Computed values

Crystal	Space group	Case	Method	Result	experiment
alpha-copper indium selenide	-	(110) face, d_slab = 8.2 Å	DFT (PBEsol)	valence band maximum below the vacuum level 5.05 eV	CuInSe2 (I-42d): ionisation energy 5.65 eV (single crystal, (011) face, photoelectron spectroscopy)
GeTiO3	-	Al substituting for Ge in a sheet, 1 in 6	DFT-LDA	net spin magnetisation per cell 0.996 Bohr magnetons; highest spin moment of any atom 0.121 Bohr magnetons	-
HfZr2N3	P-3m1	Pb substituting for Zr, 1 in 8	r2SCAN meta-GGA	unit-cell parameter a 3.259 Å; unit-cell edge length c 8.031 Å; avg. dopant–NN distance (6 neighbors) 2.478 Å; relative change in volume per atom 3.602 %	-
Ga2SeS	P-3m1	sheet, 2 layers	DFT-LDA	cleaving energy 0.14 J m-2	-
HgZnTe2	P3m1	neutral Te-on-Hg antisite, 36-atom cell	DFT (PBEsol)	mean radial displacement of the defect's first coordination shell (positive outward) 0.117 Å; maximum atomic displacement in the host lattice 0.410 Å	-
Si2CGe	P3m1	P on the Ge site (P_Ge), 1/9 substitution	PBE+D3(BJ)	near-Fermi-level density of states (DOS, window half-width ≈ 0.4 eV) 0.242 states/eV per atom	-
hcp elemental lithium	-	(0001) face, d_slab = 15.0 Å	r2SCAN meta-GGA	surface energy γ 0.50 J m-2	-
LuRuB4	Pbam	(010) face, d_slab = 5.7 Å	DFT (PBE)	near-Fermi-level density of states (DOS, window half-width ≈ 0.2 eV) 0.382 states/eV per atom	-
NaLiTaNbO6	C2	-	optB88-vdW	heat of formation -2.85 eV/atom	-
HfSn3Te4S4	-	nanosheet	DFT (PBEsol)	near-Fermi-level density of states (DOS, window half-width ≈ 0.4 eV) 0.209 states/eV per atom	-
Pd2Se2TeS	P21	-	PET-OMAD-S (machine-learned potential)	Debye temperature derived from elastic moduli 213.8 K	-
α-quartz germanium(IV) oxide	-	(0001) face, d_slab = 5.7 Å	DFT (PBEsol)	valence band maximum below the vacuum level 8.14 eV	-
Zn4SSeTe2	P-42m	neutral antisite Te on the S sublattice (Te_S), 32-atom simulation cell, with respect to the elemental phases	r2SCAN meta-GGA	ΔEf 0.64 eV	-
NaCl-type silver monochloride	-	-	DFT (PBEsol)	cell volume per atom 20.2 Å³/atom	volume 21.33 Å³/atom (diffraction)
GaAlNAs	P3m1	-	DFT (PBE)	near-Fermi-level density of states (DOS, window half-width ≈ 0.2 eV) 0.136 states/eV per atom; average vF 3.875 10⁵ m/s	-
NiAg3In8	P422	-	DFT (PBE)	density ρ 8.101 g/cm³; mean nearest-neighbour (NN) spacing 2.836 Å; unit-cell parameter a 6.861 Å; unit-cell edge length c 5.665 Å; mean nearest-neighbour (NN) distance of silver for a coordination number of 10 2.956 Å; mean nearest-neighbour (NN) distance of nickel for a coordination number of 10 2.837 Å	-